DFT results

We ran DFT (PBE) on orthorhombic Ba₂BiTaO₆ [Pmm2, #25] ((001)-plane biaxial strain: +4.5%) and found that its volume per atom is 18 Å3/atom.
When trigonal zinc sulfide (ZnS) [P3m1, #156] (uniaxial strain ε = -1.2% along [0001]) is calculated with SevenNet-0 (machine-learned potential), the volume per atom is 20 Å3/atom. In the lab, unstrained ZnS (4-layer polytype, P63mc) shows a volume of 19.81 Å³/atom (diffraction).
We ran r2SCAN meta-GGA on orthorhombic bismuth tantalate (BiTaO₄) [Cmmm, #65] and found that its volume per atom is 14 Å3/atom. Experimentally, BiTaO4 (Pnna) has a volume of 13.72 Å³/atom (diffraction).
We ran DFT (PBEsol) on orthorhombic NbWMo₂Ge₈ [Pmmm, #47] and found that its volume per atom is 15 Å3/atom.
When trigonal CdZnSSe [P3m1, #156] (under 1 GPa pressure) is calculated with DFT (PBE), the volume per atom is 24 Å3/atom.
We ran DFT (PBE) on tetragonal Au₂ZnGeS₄ [I-42m, #121] and found that its volume per atom is 22 Å3/atom.
When CeNi4Si [Cmmm] is calculated with DFT (PBE), the volume per atom is 14 Å3/atom.
When orthorhombic titanium monosilicide (TiSi) [Cmmm, #65] is calculated with revPBE, the volume per atom is 15 Å3/atom.
We ran DFT (PBE) on tetragonal CdPbAs₂ [P-4m2, #115] (under 2 GPa pressure) and found that its volume per atom is 30 Å3/atom.
We ran r2SCAN meta-GGA on monoclinic K₄ZnHgCl₈ [Pm, #6] and found that its volume per atom is 30 Å3/atom.
When trigonal In₃Al₃AsSb₅ [P3m1, #156] is calculated with rev-vdW-DF2, the volume per atom is 32 Å3/atom.
When orthorhombic ordered Ge₀.₅Si₀.₅O₂ [Cmmm, #65] ((001)-plane biaxial strain: +0.8%) is calculated with r2SCAN meta-GGA, the volume per atom is 9 Å3/atom.
When trigonal PbHg₂SSe₂ [P-3m1, #164] is calculated with r2SCAN+rVV10, the volume per atom is 24 Å3/atom.
When trigonal Sc₄Mn₇Al [P-3m1, #164] (uniaxial strain ε = -1% along [11-20]) is calculated with PET-OMAD-S (machine-learned potential), the volume per atom is 14 Å3/atom.
We ran r2SCAN meta-GGA on orthorhombic HfGeSi₂O₈ [Immm, #71] and found that its volume per atom is 9 Å3/atom.
We ran DFT (PBE) on IrCo3GeSi3 [R3] (at 5 GPa) and found that its volume per atom is 12 Å3/atom.
When rhombohedral TiTaC₂ [R-3m, #166] ((0001)-plane biaxial strain: -3%) is calculated with PET-OMat-S (machine-learned potential), the volume per atom is 10 Å3/atom.
When monoclinic Ge₂SiN₄ [P2₁/m, #11] ((001)-plane biaxial strain: +3%) is calculated with DFT-LDA, the volume per atom is 12 Å3/atom.
We ran DFT (PBEsol) on tetragonal CuTl₅Se₈ [P-42m, #111] and found that its volume per atom is 28 Å3/atom.
We ran DFT-LDA on Mo2Ni [Fm-3m] (at 3 GPa) and found that its volume per atom is 15 Å3/atom.
When monoclinic Pb₇SeTe₆ [C2/m, #12] ((001)-plane biaxial strain: +1.6%) is calculated with GFN1-xTB (tight binding), the volume per atom is 30 Å3/atom.
We ran WC on trigonal Ru₅Rh [P-3m1, #164] and found that its volume per atom is 14 Å3/atom.
We ran r2SCAN meta-GGA on monoclinic Ta₇NbC₂N₂ [Pm, #6] ((010)-plane biaxial strain: -3.6%) and found that its volume per atom is 13 Å3/atom.
We ran DFT (PBEsol) on Ag [Fm-3m] and found that its volume per atom is 17 Å3/atom. Experiment gives it a volume of 17.05 Å³/atom (293 K, diffraction).